DFT results

crystal & symmetry & case & measured & theory & remark & result \\
\hline
InGa7Se5S3 & P3m1 & - & - & mTASK & - & calculated direct band gap 2.428 eV \\
BaZrO3 & I4/mcm & +4.5% shear strain between [100] and [001] & unstrained BaZrO3 (cubic perovskite, Pm-3m): smallest direct gap 4.86 eV (UV-visible transmittance) & evGW@r2SCAN & - & calculated direct band gap 5.362 eV; median photon energy of the optical transitions 10.63 eV \\
wolframite InTaO4 & P2/c & - & - & CAM-B3LYP & - & calculated direct band gap 8.644 eV \\
Zn2Ba4PNAs2 & Pm & (001) in-plane biaxial strain of -1% & - & r2SCAN50 & - & calculated direct band gap 3.320 eV \\
InCuTe2 & Pmn21 & (001) in-plane biaxial strain of -3% & unstrained InCuTe2 (I-42d): band gap 0.95 eV & hybrid DFT (HSE06) & - & calculated direct band gap 0.381 eV; E_strain 10.42 meV atom⁻¹; average in-plane stress (σxx + σyy)/2 (tensile > 0) -1.865 GPa \\
CHN5O3 & Cc & - & - & DFT (LDA) & - & calculated direct band gap 2.747 eV \\
NaO & Cmce & - & - & HSE03 & - & calculated direct band gap 4.385 eV; hole effective mass mh* harmonically averaged over directions 2.894 m₀ \\
27H-SiC & - & ε_[11-20] = +0.5%, uniaxial & unstrained SiC (3C, F-43m): smallest direct gap 6.0 eV (298 K) & MS1 & - & calculated direct band gap 3.516 eV \\
TlYB2O6 & R-3 & - & - & hybrid DFT (HSE06) & - & calculated direct band gap 4.729 eV \\
CaSiP2O8 & C2/c & ε_[001] = -3.6%, uniaxial & - & DFT (PBEsol) & - & calculated direct band gap 5.797 eV \\
C5FeO5 & C2/c & at p = 1 GPa & - & rVV10 & - & calculated direct band gap 3.340 eV \\
SeOCl2 & P21/m & at p = 1.5 GPa & - & PBEsol+D3(BJ) & - & calculated direct band gap 2.989 eV \\
ordered W0.5Mo0.5O3 & P3m1 & - & - & mBEEF & - & calculated direct band gap 2.146 eV \\
Cd3S2Se & R3m & - & - & HSE12s & - & calculated direct band gap 1.798 eV; hole effective mass mh* harmonically averaged over directions 0.393 m₀ \\
Hf2Sn3S6Se4 & P3m1 & at 3 GPa & - & HSE06+D3 & - & calculated direct band gap 1.870 eV; hole effective mass mh* harmonically averaged over directions 0.335 m₀ \\
ZnAg2GeSe2Te2 & C2 & fixed Ag2ZnSiSe2Te2 cell & - & optB86b-vdW & doubtful: the gap is so narrow that the bands may be crossed or inverted & calculated direct band gap 0.054 eV \\